- Tl2TiO3 in P21/m: r2SCAN+rVV10 calculated energy band gap 2.07 eV
- SrCa$_3$Sb$_2$O in Imm2, No. 44: HSE06 calculated energy band gap 1.51 eV
- GeClF in P21: HSE06 calculated energy band gap 4.65 eV
- NiCr$_2$Se$_2$S$_2$ in C2/m, No. 12: HSE06 calculated energy band gap 1.31 eV
- NaAlGeO4 in I-4: HSE06 calculated energy band gap 5.98 eV
- RbSi4(SeH)3Se7 in P1: r2SCAN+rVV10 calculated energy band gap 2.92 eV
- BiI$_2$Br in C2/m, No. 12: HSE06 calculated energy band gap 2.21 eV
- ZnGeO$_3$ ilmenite: DD-RSH-CAM with spin-orbit coupling calculated energy band gap 5.86 eV
- KBr$_2$Cl in Pnma, No. 62: HSE06 calculated energy band gap 3.39 eV
- CdSb$_2$S$_3$Br$_2$ in C2/m, No. 12: HSE06 calculated energy band gap 2.14 eV
- Cs2HfI6 in Fm-3m: an optimally tuned hybrid with spin-orbit coupling calculated energy band gap 3.99 eV
- AcSb$_2$O$_4$I in C2/m, No. 12: r2SCAN+rVV10 calculated energy band gap 1.46 eV
- LiSi2As3 in Cmc21: r2SCAN calculated energy band gap 1.41 eV
- Sc$_3$TcAl$_3$Ge$_2$ in P$\bar{6}$2m, No. 189: r2SCAN calculated energy band gap 0.00 eV
- cubic CsCaBr$_3$: HSE06 calculated energy band gap 5.64 eV
- MgCuAs in Pnma, No. 62: HSE06 calculated energy band gap 0.14 eV
- CsPbBiS$_3$ in P3m1, No. 156: HSE06 calculated energy band gap 1.61 eV
- Ba$_4$BeO$_3$Te$_2$ in P6$_3$/mmc, No. 194: HSE06 calculated energy band gap 3.18 eV
- SnTe in Cmc2$_1$, No. 36: HSE06 calculated energy band gap 0.55 eV; vs observed: SnTe (rock salt, Fm-3m): band gap = 0.18 eV
- ZrTi$_2$S$_6$ in P2$_1$/m, No. 11: HSE06 calculated energy band gap 0.96 eV
- TeS$_7$ in Cm, No. 8: HSE06 calculated energy band gap 2.95 eV
- rutile-type MnF$_2$: HSE06 calculated energy band gap 4.81 eV; vs observed: band gap = 9.0 eV (rutile)
- ordered BiI$_{0.5}$Br$_{0.5}$ in C2/m, No. 12: HSE06 calculated energy band gap 0.91 eV; vs observed: BiI0.5Br0.5 (alloy, C2/m): band gap = 0.1 eV (77 K, laser ARPES on cleaved)
- ThTe$_2$I$_2$ in P$\bar{1}$, No. 2: HSE06 calculated energy band gap 1.91 eV